Computed values

Ti2CuAl in No. 139 by DFT (PBEsol) → volume 14.7 Å³ per atom
Ir by r2SCAN meta-GGA → volume 14.2 Å³ per atom [measured: volume 14.15 Å³/atom (diffraction)]
SrCdGe in No. 187 by PET-OMat-S (machine-learned potential) → volume 28.3 Å³ per atom
FeSi-type PtAl, 5 GPa by DFT (PBEsol) → volume 14.1 Å³ per atom
YNi2P2 in I4/mmm by r2SCAN meta-GGA → volume 13.9 Å³ per atom
Pt6ZnSn in Fm-3m by DFT (PBEsol) → volume 15.3 Å³ per atom
zinc blende AlP in No. 216, -3% (001) biaxial strain by SCAN → volume 19.8 Å³ per atom
delafossite CuGaO2 in R-3m by DFT-LDA → volume 10.7 Å³ per atom [measured: volume 11.32 Å³/atom (diffraction)]
Mo3Ag in No. 123 by DFT (PBE) → volume 16.3 Å³ per atom
IrAgCu2 in No. 156 by r2SCAN meta-GGA → volume 13.8 Å³ per atom
Cd4TeSe3 in P-43m by DFT (PBE) → volume 31.4 Å³ per atom
Li5Cd2 in No. 166 by PET-OMat-S (machine-learned potential) → volume 18.3 Å³ per atom
kotulskite (PdTe) in No. 194, +1.5% (0001) biaxial strain by PET-MAD-S 1.6 (machine-learned potential) → volume 22.2 Å³ per atom [measured: unstrained PdTe (P63/mmc): volume 21.17 Å³/atom (diffraction)]
Li2AuGa in F-43m by DFT-LDA → volume 14.1 Å³ per atom [measured: volume 14.81 Å³/atom (diffraction)]
C in Fd-3m by PET-OMAD-S (machine-learned potential) → volume 5.6 Å³ per atom [measured: volume 5.67 Å³/atom (diffraction)]
InP, +0.75% (001) biaxial strain by vdW-DF-C09 → volume 26.1 Å³ per atom [measured: unstrained InP (F-43m): volume 25.03 Å³/atom (diffraction)]
TiRh3 in Pm-3m by PBE+SOC → volume 14.2 Å³ per atom [measured: volume 13.96 Å³/atom (diffraction)]
Pb2NH in No. 166 by PET-OMAD-S (machine-learned potential) → volume 17.2 Å³ per atom
rock-salt ScAs in Fm-3m, at 5 GPa by PET-OMAD-S (machine-learned potential) → volume 18.8 Å³ per atom [measured: ScAs (Fm-3m) at ambient pressure: volume 20.39 Å³/atom (diffraction)]
K2S in No. 225, 4 GPa by PBE+D3 → volume 29.1 Å³ per atom [measured: K2S (Fm-3m) at ambient pressure: volume 33.65 Å³/atom (diffraction)]
2H-SnS2 in P-3m1, +1% biaxial strain in the (0001) plane by PBE+D3(BJ) → volume 22.8 Å³ per atom
In2AlN3 in No. 156 by DFT (PBEsol) → volume 13.8 Å³ per atom
beta-Sn in No. 141, 4.5 GPa by PET-MAD-S 1.6 (machine-learned potential) → volume 25.5 Å³ per atom [measured: Sn (I41/amd) at ambient pressure: volume 27.05 Å³/atom (diffraction)]
B2 CuPd in No. 221 by DFT (PBE) → volume 13.7 Å³ per atom [measured: volume 13.34 Å³/atom (diffraction)]